{"compound": "AuAg8", "space_group": "I4/mmm", "system": "(110) surface, 6.1 Å film", "method": "DFT-HSE06", "remark": "doubtful: the k-mesh, or the interpolation on it, may be too coarse", "electronic density of states near the Fermi level (within about 0.2 eV) [states/eV per atom]": 0.292}
{"compound": "SrCa2LaIr", "space_group": "#10", "system": "Pt_Ir defect, sublattice concentration 1/6", "method": "DFT-PBEsol", "ΔE_sub [eV]": -1.07}
{"compound": "TiHf2NbO8", "space_group": "#65", "method": "MS-PBEl", "net magnetization [μB/atom]": 0.08}
{"compound": "TiMo", "space_group": "#59", "system": "(010)-oriented surface, 8.9 Å thin film", "method": "DFT-HSE06", "vacuum work function [eV]": 4.54}
{"compound": "Mo2V3Co", "space_group": "#166", "method": "DFT-r2SCAN", "electronic density of states near the Fermi level (within about 0.4 eV) [states/eV per atom]": 1.234, "Voigt–Reuss–Hill shear modulus [GPa]": 76.41, "E_Hill [GPa]": 207.1, "c11 [GPa]": 341.5, "c12 [GPa]": 174.5, "c13 [GPa]": 177.0}
{"compound": "beta-CoGa", "system": "Pb_Ga defect, sublattice concentration 1/16", "method": "DFT-PBEsol", "lattice parameter along the a axis [angstrom]": 2.867, "average distance from the dopant site to its 8 nearest neighbors [angstrom]": 2.559, "per-atom volume change ΔV/V0 [%]": 2.916}
{"compound": "YSeO3F", "space_group": "P21/m", "system": "As substituting for O (3-fold site), 8.33% As", "method": "OFR2", "total magnetic moment per cell [Bohr magnetons]": 1, "maximum site-projected spin moment [Bohr magnetons]": 0.375}
{"compound": "rhombohedral CrCl3", "space_group": "#148", "system": "2D sheet, 2L", "observed": "CrCl3 (2D monolayer of edge-sharing CrCl6 octahedra, R-3): band gap 2.68 eV (monolayer, film, 4.3 K, scanning tunnelling spectroscopy)", "method": "DFT-r2SCAN", "calculated bandgap [eV]": 2.44}
{"compound": "ordered W0.5Mo0.5GeSi", "space_group": "#38", "system": "neutral Ge_Si defect (next to 3 Ge, 3 Mo, 2 Si and 2 W), 36-atom supercell, referenced to the pure elements", "method": "DFT-PBEsol", "formation enthalpy [eV]": 0.56}
{"compound": "In6As5Sb", "space_group": "#2", "system": "S_As defect (site 2 of 3), sublattice concentration 1/10", "method": "PET-MAD-S 1.6 (machine-learned potential)", "ΔE_sub [eV]": -1.10}
{"compound": "Ga4Al4NP7", "space_group": "#1", "system": "Pb_Ga defect (site 3 of 4), sublattice concentration 1/8", "method": "DFT-r2SCAN", "lattice parameter along the a axis [angstrom]": 3.853, "cell parameter along the b axis [angstrom]": 6.587, "unit-cell edge length c [angstrom]": 12.58, "average distance from the dopant site to its 4 nearest neighbors [angstrom]": 2.587, "per-atom volume change ΔV/V0 [%]": 2.777}
{"compound": "Cd4Hg2S5Se", "space_group": "#156", "system": "neutral H_i defect, 36-atom supercell, referenced to the pure elements", "method": "DFT (LDA)", "remark": "doubtful: it includes the strain energy of another functional's geometry", "formation enthalpy [eV]": 0.83}
{"compound": "CsClF2", "space_group": "#166", "system": "I_Cl defect, sublattice concentration 1/8", "method": "DFT-r2SCAN", "calculated largest gap near EF [eV]": 3.535, "calculated energy gap between occupied and unoccupied states [eV]": 3.535}
{"compound": "Ir", "space_group": "R-3m", "system": "(10-11) surface, 11.7 Å film", "observed": "Ir (A1 (fcc), Fm-3m): work function 5.03 eV (thermionic emission)", "method": "vdW-DF-C09", "vacuum work function [eV]": 5.53}
{"compound": "Ir2AuZn3", "space_group": "#123", "system": "(110)-oriented surface, 4.4 Å thin film", "method": "HISS", "remark": "doubtful: it includes the strain energy of another functional's geometry", "surface formation energy [J m-2]": 1.74}
{"compound": "Al3GaPAs2Sb", "space_group": "P1", "method": "GFN1-xTB (tight binding)", "bulk modulus K [GPa]": 64}
{"compound": "CrN", "space_group": "#194", "observed": "CrN (Fm-3m): density 6.18 g/cm³ (X-ray)", "method": "DFT-PBEsol", "lattice parameter along the a axis [angstrom]": 2.655, "unit-cell edge length c [angstrom]": 10.24, "mass density [g/cm3]": 7.014, "mean nearest-neighbour distance [angstrom]": 1.992, "minimum distance between any two atoms [angstrom]": 1.988}
{"compound": "NbNi3", "space_group": "#166", "system": "(0001)-oriented surface, 12.8 Å thin film", "method": "HSE12", "electronic density of states near the Fermi level (within about 0.2 eV) [states/eV per atom]": 0.272}
{"compound": "VAu3", "space_group": "#194", "method": "DFT-r2SCAN", "remark": "not the ground state", "net magnetization [μB/atom]": 0.77}
{"compound": "BaRu2BP", "space_group": "#107", "system": "(100)-oriented surface, 6.0 Å thin film", "method": "DFT-HSE06", "remark": "doubtful: it includes the strain energy of another functional's geometry", "surface formation energy [J m-2]": 1.79}
{"compound": "Al2MnWO8", "space_group": "#65", "method": "PBEsol+DMFT", "largest lasting magnetic moment of any d shell in the paramagnetic regime [Bohr magnetons]": 2.952, "highest instantaneous on-site magnetic moment of the d electrons [Bohr magnetons]": 3.152}
{"compound": "SrAuAs", "space_group": "#109", "system": "(110)-oriented surface, 6.2 Å thin film", "method": "DFT-PBEsol", "ionization potential (IP) [eV]": 3.75}
{"compound": "TiNbCSn", "space_group": "#164", "system": "neutral Nb_Ti defect, calculated in a cell of 32 atoms", "method": "DFT-r2SCAN", "electronic density of states near the Fermi level (within about 0.4 eV) [states/eV per atom]": 0.506}
{"compound": "Sr2ZnNAs", "space_group": "#11", "method": "PET-OMAD-S (machine-learned potential)", "E_f [eV/atom]": -0.87}